Calculated properties

## bismuth antimonide (BiSb) in P2_1/m, No. 11, (010) face, film 6.7 angstroms in thickness
PET-MAD-S 1.6 (machine-learned potential) results
surface energy: 0.55 J m-2

## yttrium tetraboride (YB4) in P4/mbm, No. 127, (100) face, film 7.1 angstroms in thickness
PET-MAD-S 1.6 (machine-learned potential) results
surface energy: 2.51 J m-2

## MoSeTe in P-6m2, neutral Te vacancy, 24-atom cell, from the pure elements
PET-OMat-S (machine-learned potential) results
remark: doubtful: it includes the strain energy of another functional's geometry
E_form: 2.29 eV

## WSSe in P-6m2
B3LYP results
calculated largest energy gap near the Fermi level: 1.920 eV
calculated HOMO-LUMO gap: 1.920 eV
experimental value: WSSe (P3m1): optical gap = 1.89 eV (film, 1 layer, 4 K, reflectance contrast and photoluminescence)

## zirconium silicon sulfide (ZrSiS) in P4/nmm, No. 129, (100) face, film 10.5 angstroms in thickness
DFT-LDA results
surface energy: 1.91 J m-2

## L10 MnGa in P4/mmm, No. 123, (110) face, film 9.4 angstroms in thickness
DFT (PBEsol) results
net magnetization: 1.31 μB per atom

## WIrO4 in I4_1md, No. 109
PW91 results
remark: doubtful: it includes the strain energy of another functional's geometry
ΔHf: -1.40 eV/atom

## NaYAsBr in R3m, (11-20) surface, 16.5 Å film
HSE06@PBE results
calculated E_gap: 2.32 eV

## beta-FeB in Pnma, (001) surface, 6.0 Å film
DFT (PBE) results
surface energy: 2.70 J m-2

## Li3SbTe4 in P-43m, P substituting for Te, 1 in 16
HSE06 hybrid DFT results
remark: doubtful
calculated largest energy gap near the Fermi level: 1.001 eV

## TiSnS4 in C2/m
DFT-LDA results
V/N: 19.7 Å^3/atom

## K3TaO8 in I-42m, No. 121, K-site Cs (4-fold site), 1/6 substitution
HSE03 results
calculated largest energy gap near the Fermi level: 5.120 eV
calculated HOMO-LUMO gap: 5.120 eV

## CsCdBr3 in P63/mmc, (10-10) surface, 13.2 Å film
DFT-LDA results
calculated E_gap: 2.85 eV
experimental value: bulk CsCdBr3 (P63/mmc): optical gap = 4.1 eV (experimental value quoted from earlier work)

## elemental silicon (Si) in C2/m, No. 12, neutral Si vacancy (site 2 of 4), 48-atom host supercell, chemical potentials taken from the elemental phases
r2SCAN meta-GGA results
remark: doubtful: it includes the strain energy of another functional's geometry
E_form: 4.03 eV

## ordered InP0.5Sb0.5 in P3m1, No. 156, neutral vacant P site, 36-atom host supercell, chemical potentials taken from the elemental phases
DFT (PBE) results
E_form: 1.71 eV

## TaVO5 in Pmn21, (100) surface, 7.5 Å film
DFT (PBEsol) results
ionisation energy: 7.02 eV

## HgS, (110) film, about 12 Å thick, with Se for the outermost S
HSE06@PBE results
ionisation energy: 5.80 eV

## AgCuAl2 in P4mm, No. 99, (110) face, film 5.9 angstroms in thickness
DFT (PBEsol) results
work function φ: 4.45 eV

## PtPdGeSi in P2_1/m, No. 11, (001) face, film 18.2 angstroms in thickness
DFT (PBEsol) results
⟨dNN⟩: 2.435 angstrom
film thickness measured between the outermost atomic centers: 17.32 angstrom
shortest interatomic contact: 2.380 angstrom

## ordered Cd0.1Hg0.7Zn0.2Te in P1, No. 1
DFT (PBEsol) results
V/N: 33.1 Å^3/atom

## GeTiO3 in P4mm, No. 99
DFT (PBE) results
lattice constant a: 3.755 angstrom
length of lattice vector c: 4.706 angstrom
volumetric mass density: 4.218 g/cm³
⟨dNN⟩: 1.918 angstrom
mean separation ⟨d⟩ between germanium and its 4 closest neighbors: 2.210 angstrom

## PbGeSe2 in I41/amd
rev-vdW-DF2 results
calculated E_gap: 0.20 eV

## Hg5STe4 in R3m
BLYP results
mean density of states in a window of roughly ±0.4 eV centred on EF: 0.084 states/eV per atom

## ordered Hf0.5Zr0.5Mn2 in P6_3mc, No. 186
SevenNet-0 (machine-learned potential) results
V/N: 14.3 Å^3/atom

## Na2Bi2SO3 in Imm2, No. 44
r2SCAN meta-GGA results
mean separation ⟨d⟩ between oxygen and its 6 closest neighbors: 2.469 angstrom

## zinc-blende aluminum monophosphide in F-43m, No. 216
DFT (PBE) results
lattice constant a: 5.511 angstrom
volumetric mass density: 2.299 g/cm³
⟨dNN⟩: 2.387 angstrom
shortest interatomic contact: 2.387 angstrom
experimental value: a = 5.451 Å (cubic), density = 2.4 g/cm³ (cubic, 300 K)

## TiCrI6 in R3, sheet, 1 layer
PBE+D3(BJ) results
ionisation energy: 4.75 eV

## Cd3F2Br4 in I4/mmm, No. 139, (100) face, film 15.8 angstroms in thickness
DFT (PBEsol) results
⟨dNN⟩: 2.412 angstrom
film thickness measured between the outermost atomic centers: 16.00 angstrom
shortest interatomic contact: 2.062 angstrom

## Nb3WSi8 in Immm, (010) surface, 4.1 Å film
DFT (PBE) results
surface energy: 2.00 J m-2

## zinc-blende gallium monophosphide in F-43m, No. 216, (110) face, film 9.6 angstroms in thickness
DFT (PBE) results
CBM depth below vacuum: 4.36 eV
experimental value: electron affinity = 3.74 eV ((110) face, photoemission ionisation energy less the band gap)

## TiNbB2 in Amm2, No. 38, neutral vacant B site (site 2 of 2), 28-atom host supercell, chemical potentials taken from the elemental phases
AM05 results
remark: doubtful: it includes the strain energy of another functional's geometry
E_form: 3.66 eV

## cubic BaZrO3 in Pm-3m
DFT (PBEsol) results
calculated largest energy gap near the Fermi level: 3.162 eV
calculated HOMO-LUMO gap: 3.162 eV
experimental value: band gap = 5.02 eV (powder, diffuse reflectance)